{"compound": "sodium hexafluorostannate", "space_group": "P4₂/mnm, No. 136", "method": "r2SCAN0", "computed band gap [eV]": 9.21}
{"compound": "MnNaF₄", "space_group": "P2₁/c, No. 14", "method": "HSE", "remark": "the magnetic order is undecided", "magnetic moment [μB/atom]": 0.67}
{"compound": "HfZr3O8", "space_group": "I-42m", "method": "PBE0", "remark": "without LO-TO splitting", "highest zone-center phonon [cm-1]": 716}
{"compound": "Mg5Rh2", "space_group": "P63/mmc", "method": "GGA-PBEsol", "volume [Å³/atom]": 17.9, "expt.": "volume 18.09 Å³/atom (diffraction)"}
{"compound": "stannite CdCu₂SiTe₄", "system": "gap: own, wavelength: 1550, thickness: 500", "method": "r²SCAN", "computed height of the onset of absorption above the band gap [eV]": 0.04, "computed Kane energy of the transition across the least direct gap [eV]": 6.31, "refractive index at 1550 nm": 3.16, "birefringence at 1550 nm": 0.104}
{"compound": "BiNdO₃", "space_group": "R3c, No. 161", "method": "Boltzmann equation in r2SCAN", "share of the lattice thermal conductivity that is tunnelling between modes at 300 K by the Boltzmann equation in r2SCAN [%]": 11.00, "ratio of the best direction's lattice thermal conductivity to the worst's at 300 K by the Boltzmann equation in r2SCAN": 1.25, "lattice thermal conductivity in its worst direction at 300 K by the Boltzmann equation in r2SCAN [W/(m K)]": 2.68, "mean width of the phonons, as a share of their frequency, at 300 K by the Boltzmann equation in r2SCAN [%]": 3.80, "mean lattice thermal conductivity in r2SCAN at 300 K [W/(m K)]": 3.12}
{"compound": "Sn₂La₄I₃", "space_group": "P3̄m1, No. 164", "method": "r2SCAN+rVV10", "density [g/cm³]": 5.70, "energy above competing phases [meV/atom]": 15, "cohesive energy [eV/atom]": 4.45, "states at Fermi level [per eV per atom]": 0.33}
{"compound": "monoclinic copper germanium sulfide", "method": "r²SCAN", "density [g/cm³]": 4.48, "energy above competing phases [meV/atom]": 9, "cohesive energy [eV/atom]": 3.83, "expt.": "density 4.36 g/cm³"}